Simulation summary

Formula	Symmetry	Method	Result	measured
OsScSr₂O₆	#87	PBE	total magnetic moment per atom 0.00 μB per atom	-
Li4FeF7	F-43m	r²SCAN+U	largest site-resolved magnetic moment 4.13 Bohr magnetons; magnetic polarization J 0.00 T; min(E_non-FM) − EFM -1 meV per magnetic atom	-
VKB₂O₆	#8	HSE06	calculated minimum direct energy gap 4.05 eV	-
NbNaKOF₅	#33	r2SCAN	volume 15.8 Å³ per atom	volume = 15.75 Å³/atom (153 K, diffraction)
η-Sn₄Au	#68	PBE	total magnetic moment per atom 0.00 μB per atom	-
MnRe₃V₂	#164	r2SCAN	volume 13.7 Å³ per atom	-
CuFeNa₂As₂	#115	r2SCAN	compression modulus 48 GPa	-
PdBiO₂I	#63	r²SCAN+rVV10	calculated Eg 0.76 eV	-
VRaHO₂	#12	r²SCAN+U+rVV10	density 7.49 g/cm^3; E_compound − E_competing phases -72 meV/atom	-
NiMnGe	#189	r2SCAN	largest site-resolved magnetic moment 3.63 Bohr magnetons; magnetic polarization J 1.04 T; magnitude of the spin polarization at the Fermi level 13 %; min(E_non-FM) − EFM 26.1 meV per magnetic atom	-
NiCsBr₃	#194	r²SCAN+rVV10	largest site-resolved magnetic moment 1.54 Bohr magnetons; magnetic polarization J 0.00 T; min(E_non-FM) − EFM -9 meV per magnetic atom	-
Sc₂TlF₇	#12	r²SCAN+rVV10	modulus of rigidity 15 GPa; Young modulus 36 GPa	-